Computed values

As₅Cd₅Li₄ (space group R3m, #160) was studied in r²SCAN, where its calculated band gap equals 0.0 eV.
Within r²SCAN, CsAsO2 (space group Pbcm) is found to have a formation energy of -1.6 eV per atom.
CsCl-type YTl (space group Pm-3m) was studied in r²SCAN, where its least plasma energy over polarisations equals 4.30 eV, its share of sunlight that a flat surface absorbs equals 37 %, its reflectance at 633 nm equals 62 % and its transmittance of daylight through a film 10 nm thick equals 20 %.
Zr5Pb3Sb (space group P63/mcm) was studied in r²SCAN, where its width of the hyperbolic range of photon energy equals 0.00 eV, its chroma C* equals 5, its lightness L* equals 72, its redness a* equals 4, its yellowness b* equals -3 and its least plasma energy over polarisations equals 2.05 eV.
In experiments on Bi2S3 (Pnma), the band gap is 1.3 eV (298 K). Within r2SCAN+D4, Bi2S3 (space group R-3m) is found to have a calculated band gap of 1.1 eV.
Within r²SCAN, B₂LaN₂Y (space group Amm2, #38) is found to have a density of 5.85 g/cm³, an energy above competing phases of 142 meV/atom, a cohesive energy of 6.26 eV/atom and a states at Fermi level of 0.24 per eV per atom.
magnesium thioaluminate (MgAl₂S₄) (space group R3̄m, #166) was studied in r²SCAN, where its formation energy equals -1.4 eV per atom.
ScBr3Cl2 (space group C2/m) was studied in r2SCAN+rVV10 (remark: without LO-TO splitting), where its highest zone-center phonon frequency equals 323 cm⁻¹.
In the lab, V2O5 (Pmmn) shows a refractive index of 2.42. divanadium pentoxide (V₂O₅) (space group C2, #5) was studied in r2SCAN, of the electrons alone, at long wavelengths, where its refractive index equals 2.618 and its birefringence equals 0.036.
Experiment gives LiAuF4 (C2/c) a volume of 12.22 Å³/atom (diffraction). lithium tetrafluoroaurate (LiAuF₄) (space group Ibam, #72) was studied in r2SCAN+rVV10, where its volume equals 12 Å³ per atom.
Within r²SCAN, Al₆LiPd₃ (space group P3̄m1, #164) (species: O2) is found to have an energy given off on taking up O2 of 11.23 eV per molecule and a mass that the first step takes up as O2 of 6.6 %.
Within r2SCAN+rVV10, FI₂KO₅ (space group Cm, #8) is found to have a lowest optical vibration at Γ of 44 cm⁻¹, a highest vibration at Γ, with the longitudinal shift of 871 cm⁻¹ and a mean frequency of the polar vibrations of 107 cm⁻¹.
Within r²SCAN, ordered Hg₀.₅Zn₀.₅I₂ (space group P2₁/m, #11) is found to have a mean electron effective mass of 0.27 electron masses.
AgLaTe2 (space group P-421m) was studied in r²SCAN, where its static dielectric constant equals 17.
SbTeY (space group P4/nmm, #129) was studied in GGA-PBEsol, where its resistivity at 300 K of a square wire 8 nm wide equals 53.1 μΩ cm.
Within isotropic Eliashberg theory in PBEsol, Al₂BaGe₂ (space group I4/mmm, #139) is found to have a superconducting temperature by isotropic Eliashberg theory of 0.0 K.
As measured, MoB (I41/amd) has a formation enthalpy of -103.9 kJ/mol (powder, 298 K). Within r²SCAN, tetragonal molybdenum monoboride is found to have a formation energy of -0.5 eV per atom.
Within r²SCAN, Th₃Y (space group R3̄m, #166) is found to have a net magnetic moment of 0.0 μB per atom.
Within r2SCAN+rVV10, MoTc₄ (space group P3̄m1, #164) is found to have a volume of 14 Å³ per atom.
Within DD-r2SCANH with spin-orbit coupling, H₃IS (space group R3m, #160) is found to have a calculated band gap of 5.3 eV.
In the lab, Cu2GeHgS4 (I-42m) shows a volume of 19.84 Å³/atom (diffraction). Within r²SCAN, stannite Cu₂GeHgS₄ is found to have a volume of 20 Å³ per atom.
As₄CdMgSi₂ (space group I4̄, #82) was studied in evGW0, where its calculated band gap equals 2.2 eV.
In experiments on Hf2InC (P63/mmc), the density is 11.57 g/cm³ (theoretical density from lattice parameters). Within r²SCAN, Hf2InC MAX phase (space group P63/mmc) is found to have a density of 11.42 g/cm³ and a states at Fermi level of 0.24 per eV per atom.
Within HSE, elpasolite dipotassium sodium aluminum hexafluoride is found to have a calculated band gap of 9.7 eV.
Na2CuAuH6 (space group I4/mmm) was studied in r²SCAN, where its net magnetic moment equals 0.0 μB per atom.
Within r²SCAN, alpha-sodium azide is found to have a calculated least direct gap of 4.91 eV.
LuAcS3 (space group Pnma) was studied in r2SCAN with independent particles and HSE06's gap, where absorption reaches 1 per μm (remark: 1.47 eV above the gap), where its photon energy at which absorption reaches 1 per μm equals 2.97 eV.
Within r2SCAN+rVV10, PdPt₂Rb₂Te₄ (space group Fmmm, #69) is found to have a hole mass in the heaviest direction of 3.83 mₑ, a holes' distance to the next band at their edge of 0.83 eV, an electrons' least distance to the next band, among the states near their edge of 0.56 eV, a holes' least distance to the next band, among the states near their edge of 0.61 eV and a mean mass of the heavier carrier of 0.57 mₑ.
Within r2SCAN+rVV10, Br₄Gd₂O₂Sn (space group Imm2, #44) is found to have a net magnetic moment of 0.0 μB per atom.
Within r²SCAN, Al₂CaO₇Sb₂ (space group R32, #155) is found to have a formation energy of -2.5 eV per atom.
Within r2SCAN+rVV10, for the best-conducting or the mean polarisation, As₈Cd₇Li₁₁Sn₂ (space group P4̄m2, #115) (remark: above a zero of ε1 at 1.29 eV that is too damped to count) is found to have an energy of the lowest plasmon for the best-conducting or the mean polarisation of 12.39 eV.
BaLiPbSn (space group Cmcm, #63) was studied in r²SCAN, where its formation energy equals -0.6 eV per atom.